Computed values

As measured, CuLaS2 (P21/c) has a volume of 20.86 Å³/atom (diffraction). HSE06 gives CuLaS<sub>2</sub> (No. 51) a mean atomic volume of 24.7 Å^3/atom.

AM05 predicts that Sb4GaNAs4 (I-4) has a mean atomic volume of 23.6 Å^3/atom.

HSE06 gives MAX-phase GaV<sub>2</sub>C (+2.4% [11-20] uniaxial strain) a mean atomic volume of 11.7 Å^3/atom.

Experimentally, RuTe2 (Pa-3) at ambient pressure has a volume of 21.75 Å³/atom (diffraction). GGA-PBEsol gives RuTe<sub>2</sub> (No. 205) (under 2 GPa pressure) a mean atomic volume of 21.5 Å^3/atom.